| formula | symmetry | functional | result | experiment |
|---|---|---|---|---|
| TaWO6 | Fm-3m | r2SCAN | magnetization 0.10 T; degree of spin polarisation at the Fermi energy -99 % | - |
| CuMn$_3$O$_8$ | R-3m | r2SCAN+U+rVV10 | magnetization 0.75 T; degree of spin polarisation at the Fermi energy -100 % | - |
| Sr$_3$Ir$_4$Zn$_2$ | C2/m | r2SCAN | magnetization 0.064 T; degree of spin polarisation at the Fermi energy -42 % | - |
| Ta$_5$VFe$_4$ | P4/mmm | r2SCAN | magnetization 0.20 T; degree of spin polarisation at the Fermi energy 32 % | - |
| V$_4$AuGeN$_2$ | P-6m2 | r2SCAN | magnetization 0.011 T; degree of spin polarisation at the Fermi energy 15 % | - |
| Rb6RuF12 | R-3, No. 148 | r2SCAN | magnetization 0.10 T | - |
| CsLiPu$_2$F$_8$ | P2/m | r2SCAN | magnetization 0.57 T | - |
| RbTlPuCl$_6$ | P-31c | r2SCAN+rVV10 | magnetization 0.15 T | - |
| CaNiPuS$_3$ | Cmcm | r2SCAN | magnetization 0.38 T; degree of spin polarisation at the Fermi energy 100 % | - |
| VIr7 | Fm-3m | r2SCAN | magnetization 0.060 T; degree of spin polarisation at the Fermi energy 14 % | - |
| Na$_5$PuO$_6$ | C2/m | r2SCAN+U | magnetization 0.076 T | - |
| Co$_2$PdPt$_6$ | C2/m | r2SCAN | magnetization 0.58 T; degree of spin polarisation at the Fermi energy -41 % | - |
| Ac$_4$Al$_3$VO$_{12}$ | Im-3m | r2SCAN+U | magnetization 0.099 T | - |
| GdCo$_9$Si$_4$ | I4/mcm | r2SCAN | magnetization 1.18 T; degree of spin polarisation at the Fermi energy 52 % | saturation moment per atom = 0.3581 μB (polycrystal, 3 K, SQUID magnetometry) |
| K$_3$ScCr$_2$Se$_6$ | C2/m | r2SCAN | magnetization 0.24 T | - |
| V5Cr | Cmmm | r2SCAN | magnetization 0.14 T; degree of spin polarisation at the Fermi energy -8 % | - |
| GdCl$_3$ | Cmcm | r2SCAN+rVV10 | magnetization 0.85 T | GdCl3 (P63/m): saturation magnetisation = 0.845 T (extrapolated to 0 K) |
| NbV$_5$Fe$_6$ | Cmmm | r2SCAN | magnetization 0.39 T; degree of spin polarisation at the Fermi energy 38 % | - |
| Hf$_3$Fe$_7$Co$_2$ | R-3m | r2SCAN | magnetization 1.21 T; degree of spin polarisation at the Fermi energy -39 % | - |
| CsBaCrCl$_6$ | P312 | r2SCAN+U+rVV10 | magnetization 0.11 T | - |
| Ag$_6$Cu$_3$F$_{14}$ | P1 | r2SCAN+U | magnetization 0.19 T; degree of spin polarisation at the Fermi energy -100 % | - |
| La$_3$Mg$_5$Ag$_2$ | P4/mbm | r2SCAN | magnetization 0.041 T; degree of spin polarisation at the Fermi energy 2 % | - |
| Ti$_2$W$_2$Mn | I4/mmm | r2SCAN | magnetization 0.27 T; degree of spin polarisation at the Fermi energy -47 % | - |
| Y$_5$Si$_4$ | P2$_1$/c | r2SCAN | magnetization 0.068 T; degree of spin polarisation at the Fermi energy 21 % | - |
| Sc$_2$HfCo$_3$ | P4/mmm | r2SCAN | magnetization 0.16 T; degree of spin polarisation at the Fermi energy 49 % | - |
| NiCo(TeO3)2 | C2 | r2SCAN+U | magnetization 0.081 T | - |
| Pu$_7$SeBr$_{12}$ | R-3 | r2SCAN+U | magnetization 0.69 T; degree of spin polarisation at the Fermi energy 100 % | - |
| LaScNpO6 | P-31c | r2SCAN+U | magnetization 0.086 T | - |
| CsZn2UCl8 | R-3, No. 148 | r2SCAN+U | magnetization 0.099 T | - |
| HgCrMoF6 | P-31c | r2SCAN+U | magnetization 0.36 T | - |
| Ba2PbPuO6 | Fm-3m, No. 225 | r2SCAN+U | magnetization 0.28 T | - |
| C$_{12}$H$_{24}$Cl$_2$N$_4$NiO$_{18}$Sr$_2$ | P-1 | r2SCAN+U+rVV10 | magnetization 0.037 T | - |